tetragonal La2Pt3AgAl4 (P-4m2, #115) by r2SCAN -> Ag 4d orbital occupancy per atom 9.7, silver 4d band centre (filled states only, Fermi level at zero) -5.62 eV, Al 3p orbital occupancy per atom 2.1, aluminum 3p band centre (filled states only, Fermi level at zero) -2.98 eV
trigonal K2NpBr6 (P-31m, #162) by r2SCAN+rVV10 -> absolute value of the spin moment μS at the Np site (SOC included) 2.82 μB, net spin magnetisation including spin-orbit coupling 2.88 μB per formula unit
triclinic NaCa2Si3O8(OH) (P-1, #2) by r2SCAN -> volume per atom 12.0 Å³ per atom [measured: volume 12.00 Å³/atom (diffraction)]
monoclinic LiTiCl4 (P2/m, #10) by r2SCAN+U+rVV10 -> effective mass mn* for electrons 2° away from the a axis 6.1 m_0, conduction-band effective mass at 2° from the normal to the (001) plane 28 m_0